When BaHOBr (space group P6_3mc) is calculated with HSEsol+SOC (remark: without LO-TO splitting), the top optical phonon is 3781 cm-1.
When ZrGe2 (space group Fddd) is calculated with PET-OMAD-S (machine-learned potential) (remark: without LO-TO splitting), the top optical phonon is 258 cm-1.
When BaAl2O4 (space group P6_322) (under +3.6% shear between [1-100] and [0001]) is calculated with r2SCAN+D3(BJ)-ATM (remark: without LO-TO splitting), the top optical phonon is 964 cm-1.
We ran PET-OMat-S (machine-learned potential) on YTiAg4 (space group Cmmm) (remark: without LO-TO splitting) and found that its top optical phonon is 186 cm-1.
When InAl3N4 (space group R3m) is calculated with r²SCAN (remark: without LO-TO splitting), the top optical phonon is 845 cm-1.
We ran rVV10 on Ni2Se (space group Cmcm) (remark: without LO-TO splitting) and found that its top optical phonon is 279 cm-1.
When Ta2WCN2 (space group Amm2) is calculated with PET-MAD-S 1.6 (machine-learned potential) (remark: without LO-TO splitting), the top optical phonon is 617 cm-1.
When In3Ga3As2Sb4 (space group Pmm2) is calculated with r²SCAN (remark: without LO-TO splitting), the top optical phonon is 230 cm-1.
We ran HSE on Mn2SnS4 (space group Cmmm) (+0.75% shear strain between [010] and [100]) (remark: without LO-TO splitting) and found that its top optical phonon is 311 cm-1.
We ran r2SCAN+D3(BJ)-ATM on Cu2GaAlS4 (space group I-42m) (remark: without LO-TO splitting) and found that its top optical phonon is 453 cm-1.
When Ag3TiF7 (space group R3m) is calculated with GGA-PBEsol (remark: without LO-TO splitting), the top optical phonon is 538 cm-1.
We ran rev-vdW-DF2 on TeBiBr (space group P3m1) (remark: without LO-TO splitting) and found that its top optical phonon is 156 cm-1. In the lab, it shows a highest zone-centre phonon of 152 cm⁻¹ (ambient-pressure layered phase, BiTeI type, single crystal, 300 K, Raman spectroscopy).